r2SCAN meta-GGA predicts that In4Ga2As3Sb3 (space group C2, no. 5) (+2.4% uniaxial strain parallel to [001]) has an E_strained − E_unstrained of 2.747 meV atom⁻¹ and a uniaxial tensile stress (negative in compression) of 1.287 GPa. DFT (PBEsol) predicts that TiMoN2 (space group P63/mmc, no. 194) (at p = 12 GPa) has an a of 2.796 Å, a c-axis length of 10.98 Å, a crystallographic density Dx of 7.671 g/cm³, a mean distance to the closest neighbouring atom of 2.109 Å, a minimum distance from Mo to its nearest neighbors of 2.141 Å and a longest center-to-vertex distance in the Mo coordination polyhedron of 2.141 Å. MACE-MPA-0 (machine-learned potential) gives NbSiC2 (space group P3m1) an atomic volume of 12.3 Å³ per atom. r2SCAN meta-GGA gives ordered Zr0.75Hf0.25O2 (space group P4/mmm, no. 123) an atomic volume of 10.9 Å³ per atom. PBE+D4 predicts that In3Se2S (space group Cm) has a hole effective mass (harmonic mean over directions) of 0.145 m0. DFT (PBEsol) predicts that NbZr2CGe2 (space group I-4m2, no. 119) has an E_form of 0.24 eV atom⁻¹. DFT (PBEsol) predicts that CaHgAs (space group P63/mmc, no. 194) has a crystallographic density Dx of 7.431 g/cm³, a mean distance to the closest neighbouring atom of 2.938 Å, an a of 4.789 Å, a c-axis length of 7.102 Å and a mean distance d_avg of the 3 nearest atoms from the Hg site of 2.765 Å. Experiment gives BaSi2 (Pnma) a formation enthalpy of -140 kJ/mol (powder, Knudsen effusion vapour pressures). TPSS predicts that barium silicide (space group P6/mmm, no. 191) has an E_form of -0.39 eV atom⁻¹. DFT (PBEsol) predicts that Ag2CuSb (space group P3m1, no. 156) (at p = 2.5 GPa) (remark: doubtful: the k-mesh, or the interpolation on it, may be too coarse) has an average band velocity magnitude at EF of 9.038 10⁵ m/s. DFT (PBE) gives Ge3Se2O4 (space group C2, no. 5) a crystallographic density Dx of 3.966 g/cm³, a mean distance to the closest neighbouring atom of 1.905 Å, an a of 5.595 Å, a lattice parameter b of 10.95 Å, a c-axis length of 6.014 Å and a conventional unit cell angle β of 91.30 degrees. PET-MAD-S 1.6 (machine-learned potential) gives WTiSiGe (space group Pmm2) a frequency of the lowest Γ-point optical mode (negative values denote imaginary frequencies) of 99.51 1/cm. PBE+D3(BJ) predicts that HfPtS2Se2 (space group Pm, no. 6) (remark: doubtful) has an average electronic part of the relative permittivity of 15.24 and a long-wavelength index of refraction (isotropic average) of 3.904. PBE+U gives Ca4ScV2O9 (space group Fmm2, no. 42) a net spin moment of 0.00 μB/atom. DFT-LDA predicts that SnReS2Se2 (space group P3m1) has a N(E) within ~0.2 eV of EF of 0.444 states/eV per atom. PET-OMat-S+D3(BJ) (machine-learned potential) gives an ultrathin sheet of hafnium nitride iodide (-2% in-plane biaxial strain) an E_strained − E_unstrained of 12.31 meV atom⁻¹ and an avg. in-plane σ2D (tension > 0) of -5.340 N/m. r2SCAN meta-GGA predicts that Ti3TaSi2Ge2 (space group Pmmm, no. 47) has a crystallographic density Dx of 7.018 g/cm³, a mean distance to the closest neighbouring atom of 2.603 Å, an a of 3.641 Å, a lattice parameter b of 4.566 Å, a c-axis length of 7.485 Å and a mean distance d_avg of the 12 nearest atoms from the Ta site of 2.837 Å.